Nd2Zn5Pb (Cmcm): theory against experiment

### Volume
| source | value | notes |
|---|---|---|
| r2SCAN | 20.92 Å³/atom | calculated |
| experiment | 21.12 Å³/atom | 200 K, diffraction |